Crystal & Space group & System & expt. & Method & Remark & Result \\
\hline
BaSrI$_2$Cl$_2$ & R3m & - & - & SevenNet-l3i5 (machine-learned potential) & - & volume 39.8 Å³/atom \\
L12 CrPt$_3$ & - & +1.5% (001) biaxial strain & - & GGA-PBEsol & without LO-TO splitting & highest zone-center phonon 204 cm-1 \\
NaBeSb & P63/mmc & - & - & AK13 & - & calculated smallest direct gap 2.347 eV \\
ZnAg2TiS4 & I-4 & - & - & GGA-PBEsol & - & bulk modulus 72 GPa \\
In$_3$BN$_3$P & P3m1 & -1% (11$\bar{2}$0) biaxial strain & - & GGA-PBEsol & - & volume 14.5 Å³/atom \\
In$_4$GaP$_2$Sb$_3$ & R3m & +2% (0001) biaxial strain, out-of-plane dimension fixed & - & HSE & - & energy relative to the unstrained cell 9.064 meV/atom; mean in-plane stress, positive in tension 2.328 GPa \\
CuGeF$_6$ & P$\bar{1}$ & - & - & LDA & doubtful: it includes the strain energy of another functional's geometry & formation energy -2.22 eV/atom \\
CsRb4AgO2Te & P4/mmm & - & - & r²SCAN & doubtful & hole mass (harmonic mean over directions) 2.260 m_e \\
LiLuC$_2$O$_6$ & R$\bar{3}$ & uniaxially strained by +2.4% along [0001], zero transverse strain & - & CAM-B3LYP & - & calculated smallest direct gap 10.49 eV \\
18R-ZnS & R3m & - & ZnS (zincblende, F-43m): band gap 3.54 eV (300 K, direct) & HSE & - & calculated smallest direct gap 3.399 eV \\
Y$_6$WO$_{12}$ & R$\bar{3}$ & [0001] axis strained uniaxially by -2.4% & unstrained Y6WO12 (Fm-3m): density 6000 kg/m³, or 6 g/cm³; unstrained Y6WO12 (R-3): a = 9.751, c = 9.332 Å (diffraction) & HSE & - & lattice constant a 9.808 Å; lattice constant c 9.086 Å; density 5.983 g/cm³; mean distance to the nearest neighbour 2.087 Å; shortest distance from W to its first shell of neighbours 1.923 Å; longest distance from W to its first shell of neighbours 1.923 Å \\
BaScSe2F & P4/mmm & - & - & GGA-PBEsol & doubtful & mean electronic relative permittivity 7.202; mean lattice thermal conductivity at 300 K 4.891 W/(m K); lattice thermal conductivity across the c axis at 300 K 3.665 W/(m K); lattice thermal conductivity along the c axis at 300 K 7.344 W/(m K); mean lattice thermal conductivity at 300 K with a single isotope of each element 4.938 W/(m K); long-wavelength refractive index (mean over directions) 2.684 \\
Fr$_2$RhF$_5$ & P4/mmm & - & - & HSE & - & magnetic moment 0.00 μB/atom \\
NbWRuC & P$\bar{6}$m2 & - & - & r²SCAN & - & resistivity from phonons at 300 K (in the basal plane) 36.05 μΩ cm; resistivity from phonons at 300 K (along c) 63.86 μΩ cm; electron-phonon coupling constant λ 0.889; electrons' mean free path at 300 K 2.590 nm \\
HfPdAgAl & F$\bar{4}$3m & 10 GPa & - & HSE & - & lowest optical phonon at the zone centre (negative if imaginary) 117.0 cm⁻¹ \\
Pb$_3$Si$_5$ & Cm & - & - & GGA-PBEsol & - & volume 26.6 Å³/atom \\
TaHfSi & Fmmm & - & - & GGA-PBEsol & - & bulk modulus 185 GPa \\
Nb$_3$W & Pm$\bar{3}$n & strained +3.38% in shear between [001] and [110] & - & MN12-SX & - & calculated band gap 0.00 eV \\
Cu2ZnGeTe3S & Cm & +3.6% uniaxial strain along [010], other dimensions held & - & r²SCAN & - & calculated band gap 0.00 eV \\
Nb$_3$Ru & Fm$\bar{3}$m & - & - & GGA-PBEsol & - & volume 16.3 Å³/atom \\
LiLaSe2 & P-3m1 & - & - & GGA-PBEsol & - & formation energy -1.64 eV/atom \\
Hf$_2$WSn$_3$ & R$\bar{3}$m & - & - & r²SCAN & - & formation energy 0.25 eV/atom \\
Ta$_2$TiV$_2$N$_5$ & P3m1 & - & - & r²SCAN & - & density of states within about 0.2 eV of the Fermi level 0.297 states/eV per atom \\
YNi$_4$In & F$\bar{4}$3m & - & - & GAM & - & density of states within about 0.2 eV of the Fermi level 0.772 states/eV per atom \\